Compound, Symmetry, System, Theory, Calculated band gap [eV], observed
InTiAs2, P3m1, -, PBEsol, 0.00, -
TaNbN(11-20) surface, P3m1, 6.2 Å thick layer, AM05, 0.00, -
Hf3S4Se2, Cm, "isolated sheet, 2 layers thick", PBE0@PBE, 2.21, -
CaSO4, F-43m, "(110) surface, 12.0 Å film", HSE06@PBE, 6.55, -
magnesium germanium phosphide (MgGeP2), Pna2_1, "(010) surface plane, 12.2 Å thick layer", HSE06, 2.16, "bulk MgGeP2 (sphalerite, F-43m): band gap 2.0 eV"
InAl3N4(11-20) surface, P3m1, 4.8 Å thick layer, HSE06@PBE, 2.27, -
Ba2ZnBi2, Ibam, -, HSE06+D3(BJ), 0.51, -
MoTeSe, -, sheet, PBE, 0.00, -
LaCu2(10-11) surface, P6/mmm, 5.3 Å thick layer, AM05, 0.00, -
zinc germanium nitride (ZnGeN2), R-3m, "(10-10) surface plane, 4.3 Å thick layer", HSE06+D3(BJ), 0.00, "bulk ZnGeN2 (beta-NaFeO2-type orthorhombic, Pna21): band gap 3.4 eV (powder, UV-vis diffuse reflectance)"
Ti3NiSi4, Pm, -, LDA, 0.00, -
HfMoN2(11-20) surface, P-6m2, 5.5 Å thick layer, PBE, 0.00, -